Computed values

Li3SI [R3] by GW (G₀W₀@PBE) => computed band gap 5.07 eV
InGa3TeSe3 [P3m1] by r²SCAN+rVV10 => computed band gap 0.85 eV
theta-Al2O3 [C2/m] by HSE06@PBE => computed band gap 6.50 eV; vs measured: band gap = 7.4 eV (θ)
ordered GaP0.75Sb0.25 [Amm2] by HSE06 => computed band gap 0.87 eV
CdZnTe2 [P3m1], -2.4% biaxial strain in the (0001) plane, other dimensions held by HSE06 => computed band gap 1.56 eV
MgCdAl4O8 [F-43m] by HSE06@PBE => computed band gap 5.29 eV
YTaO4 [P-4m2], on the lattice of InTaO4 by AM05 => computed band gap 2.42 eV; vs measured: unstrained YTaO4 (phase not stated): optical gap = 5.2 eV (luminescence excitation spectrum)
HfZrSi2O8 [Pm] by HSE06 => computed band gap 5.97 eV
GaAlAsSb [P3m1] by HSE06@PBE => computed band gap 0.74 eV
ordered W0.5Mo0.5Se2 [P-6m2], +1.5% biaxial strain in the (0001) plane by GW (G₀W₀@PBEsol) => computed band gap 1.13 eV; vs measured: W0.5Mo0.5Se2 (monolayer, P63/mmc): optical gap = 1.57 eV (monolayer, 300 K, photoluminescence)
HfC [Fm-3m], on the lattice of NbC by PBE+SOC => computed band gap 0.00 eV
Pt2TlS3 [P-3m1], +1.5% biaxial strain in the (0001) plane by PBE => computed band gap 0.94 eV
WNb3 [P4/mmm], on the lattice of WMo3 by PBE => computed band gap 0.00 eV
zinc-blende TaN by optB88-vdW => computed band gap 0.00 eV; vs measured: TaN (ε, hexagonal B35): band gap = 0 eV (a metal, no gap)
AuInI4 [P-3m1] by LDA (VWN) => computed band gap 0.00 eV
YF3 [Pm-3m], started as R32 by GW (G₀W₀@PBE) => computed band gap 10.82 eV